Simulation summary

* w-BN (space group P63mc), (11-20) surface, 6.4 Å film: HSE03 calculated E_gap 4.75 eV; vs expt.: bulk BN (phase not stated): band gap 6.0 eV (indirect)
* Hf₂TiSe₃Te₃ (space group Cm, #8), sheet, 1 layer: PBE+D3(BJ) calculated E_gap 0.00 eV
* rock-salt PbSe: HSEsol calculated E_gap 0.64 eV; vs expt.: band gap 0.26 eV (rocksalt, direct)
* HgSb4 (space group P21/c), (001) surface, 14.3 Å film: DFT (PBEsol) calculated E_gap 0.00 eV
* Zn₂PI (space group P3m1, #156): DFT (PBEsol) calculated E_gap 0.74 eV
* ordered W₀.₅Mo₀.₅S₂ (space group Cm, #8): PBE+D3(BJ) calculated E_gap 0.83 eV; vs expt.: W0.5Mo0.5S2 (alloy, P63/mmc): band gap 1.4 eV (photoluminescence at ambient conditions)
* rhombohedral KNbO3 (space group R3m): DFT (PBEsol) calculated E_gap 2.14 eV
* RbInTe₂ (space group I4/mcm, #140), (101) surface plane, 11.3 Å film: DFT (PBEsol) calculated E_gap 1.30 eV
* In3PAs2 (space group P3m1): r2SCAN+rVV10 calculated E_gap 0.38 eV; vs expt.: In3PAs2 (alloy, F-43m): band gap 0.7 eV (0 K, transmission edge and photoluminescence)
* ferroelectric orthorhombic HfO₂: HSE06@PBE calculated E_gap 6.25 eV; vs expt.: HfO2 (phase not stated): band gap 6.0 eV (gate oxide)
* Zr₃RuW₂Si₃, (010) film, about 12 Å thick ({10-10} on the underlying hexagonal axes), with Ti for the outermost Si: r2SCAN meta-GGA calculated E_gap 0.00 eV
* β-Ga₂O₃ (space group C2/m, #12), (100) surface plane, 18.2 Å film: HSE06@PBE calculated E_gap 3.65 eV; vs expt.: bulk Ga2O3 (β, C2/m): optical gap 4.7 eV (single crystal, (100) face, UV transmission)
* Y₆GaB₂Pb (space group P4/mmm, #123): TPSS calculated E_gap 0.00 eV
* bcc Cr, (111) surface plane, 4.9 Å film: r2SCAN meta-GGA calculated E_gap 0.00 eV; vs expt.: bulk Cr (bcc, Im-3m): band gap 0 eV (a metal, no gap)
* fergusonite LuTaO₄ (space group C2/c, #15), (010) surface plane, 16.3 Å film: DFT (PBE) calculated E_gap 3.50 eV
* CsLaNF (space group R3m), (11-20) surface, 5.8 Å film: PBE0@PBE calculated E_gap 2.10 eV